At the DFT (PBE) level, ramsdellite TiO2 (Pnma) shows a volume of 11.8 Å³/atom. As measured, it has a volume of 11.43 Å³/atom (diffraction).
According to DFT (PBE), trigonal Tl4V2O7 (P-3m1) (uniaxial [1-100] strain of +2%) has a volume of 19.6 Å³/atom. Measurements on unstrained Tl4V2O7 (P-3m1) find a volume of 18.17 Å³/atom (293 K, diffraction).
At the PET-MAD-S 1.6 (machine-learned potential) level, wurtzite AlP (P63mc) shows a volume of 20.6 Å³/atom.
At the DFT (PBE) level, δ-H3AlO3 (+2% (001) biaxial strain) shows a volume of 7.1 Å³/atom. In experiments on unstrained H3AlO3 (P21/c), the volume is 7.39 Å³/atom (diffraction).
According to DFT-LDA, rhombohedral ordered InSe0.5S0.5 (R3m) (uniaxial [0001] strain of +0.75%) has a volume of 26.3 Å³/atom.
At the MACE-MPA-0 (machine-learned potential) level, triclinic Na2H6SeSO10 (P1) shows a volume of 12.0 Å³/atom.
At the DFT (PBE) level, tetragonal Ba2ZrTiO6 (P4mm) shows a volume of 14.3 Å³/atom.
At the SevenNet-0 (machine-learned potential) level, In2CO (P3m1) shows a volume of 16.9 Å³/atom.
At the DFT (PBE) level, antifluorite Li2Te (at 6 GPa) shows a volume of 19.5 Å³/atom. Measurements on Li2Te (Fm-3m) at ambient pressure find a volume of 22.93 Å³/atom (diffraction).
At the SevenNet-0 (machine-learned potential) level, LiMg5O3F5 (R3m) shows a volume of 11.3 Å³/atom.
At the PET-OMat-S (machine-learned potential) level, monoclinic Ga2AlSb3 (Cm) shows a volume of 30.1 Å³/atom.
According to PET-OMAD-S (machine-learned potential), monoclinic Ir2B3 (C2/m) (uniaxial [001] strain of -0.75%) has a volume of 9.8 Å³/atom.
According to DFT (PBEsol), tetragonal OsTcO6 (P4/mmm) (uniaxial [001] strain of +1%) has a volume of 13.1 Å³/atom.
At the DFT (PBE) level, SrPbSn2O6 (I4mm) shows a volume of 14.1 Å³/atom.
According to PET-MAD-S 1.6 (machine-learned potential), hexagonal NbP (P-6m2) (-1.5% (0001) biaxial strain) has a volume of 15.7 Å³/atom.
At the SevenNet-l3i5 (machine-learned potential) level, monoclinic Nb6C5 (-2.4% (001) biaxial strain) shows a volume of 12.1 Å³/atom. Experiment gives unstrained Nb6C5 (C2/m) a volume of 12.00 Å³/atom (diffraction).
At the rev-vdW-DF2 level, trigonal MgGe2SnSe5 (P3m1) shows a volume of 23.7 Å³/atom.
At the DFT (PBE) level, tetragonal Cr2CoPd (P4/mmm) (remark: doubtful) shows a volume of 12.2 Å³/atom.
According to bond-order (force field), Cd2SeTe (R3m) (+3% biaxial strain in the (0001) plane) has a volume of 31.8 Å³/atom.
At the DFT (PBEsol) level, Sn2GeSi2 (R3m) shows a volume of 26.1 Å³/atom.
According to SevenNet-l3i5 (machine-learned potential), rhombohedral Li2NbAsO6 (R-3) has a volume of 10.0 Å³/atom.
According to DFT-LDA, WMoSe4 (P-6m2) has a volume of 19.4 Å³/atom.
At the DFT (PBE) level, hexagonal La4P2S3 (P-6m2) shows a volume of 29.2 Å³/atom.
According to DFT-LDA, cubic Zn3P2 (Pn-3m) has a volume of 17.3 Å³/atom. When Zn3P2 (P42/nmc) is measured, the volume is 18.59 Å³/atom (diffraction).